crystal	symmetry	theory	theoretical band gap [eV]	measured
rhombohedral Mg2Cu2Se3	#166	HSE06+D3	2.15	-
orthorhombic In2La	#74	GGA-PBEsol	0.00	-
Hg2SnF6	I4/mmm	HSE	1.14	-
tetragonal Ga3AsP2	#119	HSE	2.13	-
rhombohedral TaK2SbO6	#146	HSE	4.43	-
Cs2Ge2O3	R-3m	HSE	1.88	-
tetragonal In3AgAs2Se2	#115	HSE	0.49	-
tetragonal BeZnSe2	#122	HSE	3.57	-
γ-cadmium hydroxide	-	r²SCAN+D4	2.32	Cd(OH)2 (P-3m1): band gap 4.45 eV (nanostructure, 40 nm, optical absorption)
orthorhombic BaKP	#62	HSE	1.65	-
tetragonal La4O4TeS	#123	HSE	2.81	-
cubic perovskite cesium magnesium chloride	#221	HSE	5.50	CsMgCl3 (P63/mmc): band gap 8.5 eV
orthorhombic ZrBa2S4	#64	HSE	1.52	-
SrS4O13	P1	HSE	7.21	-
cubic SnTiBa2O6	#225	r²SCANh	4.36	-
orthorhombic GeAsSe	#52	HSE	2.27	-
rhombohedral Hg3SbS4Cl	#160	DD-RSH-CAM with spin-orbit coupling	2.97	-
tetragonal Zn3Pd4I	#139	r²SCAN+rVV10	0.00	-
monoclinic TeOF2	#4	HSE	5.78	-
monoclinic RbTl3Te2O6	#4	G0W0 with spin-orbit coupling	3.52	-
tetragonal SnMgLi2Te4	#82	HSE	1.98	-
MgCdCl4	R-3m	optB86b-vdW	3.95	-
orthorhombic barium titanium sulfide	#36	HSE	0.52	BaTiS3 (quasi-1D hexagonal, P63cm): band gap 0.35 eV (polarised infrared transmission)
CuI	P4/nmm	HSE	2.91	CuI (cubic (Td)): band gap 3.12 eV (single crystal, direct)
rhombohedral chromium(III) selenide	#167	HSE	0.49	-
monoclinic Nb2BaRb2O7	#12	HSE	3.14	-
FeSe2	Pa-3	HSE	1.52	FeSe2 (Pnnm): band gap 0.9 eV
TiGe2O6	C2	HSE	6.09	-
tetragonal SrNa2SbH	#140	HSE	0.84	-
tetragonal lanthanum sesquicarbide	#139	r²SCAN+rVV10	0.00	La2C3 (I-43d): band gap 0 eV (a metal, no gap)
CuPt-ordered InGaAs2	R3m	r²SCAN	0.12	Ga0.5In0.5As (alloy, F-43m): band gap 0.81 eV
rhombohedral AcNaS2	#166	HSE	3.66	-